- tetragonal InNi2Zn [P4/mmm]: HSEsol volume 13.1 Å³/atom
- Al2STe2 [Imm2]: PET-OMat-S (machine-learned potential) volume 30.4 Å³/atom
- monoclinic In3AuBa2 [Cm]: MS0 volume 30.5 Å³/atom
- CsNa2SbSeS3 [Cm]: r2SCAN+SOC volume 30.9 Å³/atom
- delta-HfN: GGA-PBEsol volume 11.4 Å³/atom; vs observed: volume = 11.53 Å³/atom (diffraction)
- rhombohedral ZnHg3Se4 [R3m], +2% biaxial strain in the (11-20) plane: SG4 volume 27.8 Å³/atom
- ThSi2-type YSi2 [I41/amd], +3% biaxial strain in the (110) plane: GGA-PBEsol volume 19.5 Å³/atom; vs observed: unstrained YSi2 (P6/mmm): volume = 17.53 Å³/atom (diffraction)
- fcc Cu: optB86b-vdW volume 11.7 Å³/atom; vs observed: volume = 11.79 Å³/atom (293 K, diffraction)